Simulation summary

With r²SCAN+rVV10, we obtain for Tl7ReP8O16F16 (C2/m, No. 12) a mean atomic volume of 16.2 A^3/atom.

Measurements on YPd3 (Pm-3m) find a volume of 16.83 Å³/atom (diffraction). With r2SCAN meta-GGA, we obtain for L12 YPd3 (Pm-3m) a mean atomic volume of 17.2 A^3/atom.

Calculations on Th2TiN3 (Immm, No. 71) with r2SCAN meta-GGA yield a mean atomic volume of 15.1 A^3/atom.

Calculations on HoPdSb (F-43m) with r2SCAN meta-GGA yield a mean atomic volume of 23.3 A^3/atom.

With r²SCAN+rVV10, we obtain for Li2TiSnO2(AsO4)2 (P21/m, No. 11) a mean atomic volume of 11.7 A^3/atom.

With r²SCAN+rVV10, we obtain for RbAsSeS5 (Pmn21, No. 31) (no spin) a mean atomic volume of 28.3 A^3/atom.

Calculations on Y8Bi7Te9 (P-4m2, No. 115) with r²SCAN+rVV10 yield a mean atomic volume of 29.4 A^3/atom.

With r²SCAN+rVV10, we obtain for In2HfTe4 (P-3m1, No. 164) a mean atomic volume of 33.6 A^3/atom.

Calculations on Zr6Pd2Hg (I4/mmm) with r2SCAN meta-GGA yield a mean atomic volume of 20.8 A^3/atom.

With r2SCAN meta-GGA, we obtain for Re2BC (P-6m2) a mean atomic volume of 10.2 A^3/atom.

With r²SCAN+rVV10, we obtain for Ti4S9 (R-3m, No. 166) a mean atomic volume of 19.2 A^3/atom.

Calculations on Mg6ScHf5N12 (F222, No. 22) with r2SCAN meta-GGA yield a mean atomic volume of 11.1 A^3/atom.